1. CSiSn2 in P3m1, under uniaxial strain of +2.4% in the [0001] direction, other dimensions fixed: PBE density of states within about 0.2 eV of the Fermi level 0.192 states/eV per atom, mean Fermi velocity 3.823 10⁵ m/s, energy relative to the unstrained cell 6.081 meV/atom, uniaxial stress, positive in tension 3.794 GPa
2. tetragonal thallium indium ditelluride: LDA (remark: doubtful: it includes the strain energy of another functional's geometry) formation energy -0.26 eV per atom
3. Al4Ni3Pt in Cmmm: LAK (remark: doubtful: it includes the strain energy of another functional's geometry) formation energy -0.70 eV per atom
4. fcc palladium: r2SCAN density of states within about 0.2 eV of the Fermi level 2.077 states/eV per atom, mean Fermi velocity 2.878 10⁵ m/s, shear modulus (Hill average) 42.58 GPa, Young's modulus (Hill average) 118.7 GPa, elastic constant C11 216.8 GPa, elastic constant C12 170.0 GPa; vs experimental value: shear modulus = 46.1 GPa (fcc), Young's modulus = 112 GPa, C11 = 227.1 GPa (single crystal, 300 K), C12 = 176 GPa (single crystal, 300 K)
5. ordered Sn0.75Ge0.25S0.25Se1.75, two-dimensional structure: PBE (remark: doubtful) ionization energy 5.98 eV
6. ordered Sn0.5Ge0.5 in P63/mmc: PBE longitudinal speed of sound in a polycrystal 3.239 km/s, transverse speed of sound in a polycrystal 1.517 km/s, elastic Debye temperature 173.5 K
7. C3Ge2HfSi4 in I-4m2, -3% [001] uniaxial strain: PBEsol density of states within about 0.2 eV of the Fermi level 0.279 states/eV per atom, uniaxial stress, positive in tension -3.482 GPa
8. 2H-tin disulfide, -3.6% (0001) biaxial strain: PBE+D3(BJ) lowest optical phonon at the zone centre (negative if imaginary) 205.8 cm⁻¹, mean electronic relative permittivity 7.754; vs experimental value: unstrained SnS2 (P-3m1): electronic permittivity = 7.6 (in the basal plane, infrared reflectivity)
9. GeSSe, two-dimensional structure, biaxial strain ε∥ = +1%: PBE+D3(BJ)-ATM+SOC energy relative to the unstrained cell 2.289 meV/atom, mean in-plane stress, positive in tension 1.010 N/m
10. Fe (iron) in I4/mmm, +2% (001) biaxial strain: MACE-MPA-0 (machine-learned potential) volume 10.6 Å³ per atom; vs experimental value: unstrained Fe (Im-3m): volume = 11.73 Å³/atom (diffraction)
11. ordered Mg0.625Zn0.375Se0.75Te0.25 in P1, P1 atomic arrangement with 50% mixed pairs: revPBE (remark: doubtful: it includes the strain energy of another functional's geometry) energy relative to the P1 order with 58% unlike pairs 11.28 meV/atom
12. ordered MoS0.25Se1.75 in Cm, P = 1 GPa: PBE+D3(BJ) longest distance from S to its first shell of neighbours 2.406 Å, change in volume -1.875 %